{"compound": "orthorhombic Ca₃AsN", "method": "r2SCAN", "density [g/cm³]": 3.26, "decomposition energy ΔEd (compound minus competing phases) [meV/atom]": -132, "cohesion energy [eV atom⁻¹]": 4.08}
{"compound": "Pt₄Rh₂Si₃", "space_group": "I4/mmm", "method": "r2SCAN", "V/N [A^3/atom]": 15.0}
{"compound": "K₄Rb₂SeS₂", "space_group": "P3̄m1", "method": "HSE06", "computed smallest valence-to-conduction band separation at the same k-point [eV]": 3.05, "computed band gap including spin-orbit coupling [eV]": 2.93, "density [g/cm³]": 2.34, "decomposition energy ΔEd (compound minus competing phases) [meV/atom]": 8}
{"compound": "Rh₃Ge₂", "space_group": "P3̄m1", "method": "r2SCAN", "ΔEf [eV atom⁻¹]": -0.52}
{"compound": "InAl2Sb3", "space_group": "P63mc", "method": "r²SCAN+rVV10", "computed energy gap [eV]": 1.10}
{"compound": "hexagonal GaTe", "space_group": "P63/mmc", "method": "HSE06+D3", "computed energy gap [eV]": 0.73, "experiment": "GaTe (P63/mmc): smallest direct gap = 1.45 eV (film, optical transmission)"}
{"compound": "NiLu", "space_group": "Pm3̄m", "system": "(221) surface, no spin", "method": "r2SCAN", "electron work function [eV]": 3.27}
{"compound": "Cu2CdSiTeSe3", "space_group": "Cm", "method": "HSE06", "computed energy gap [eV]": 1.38}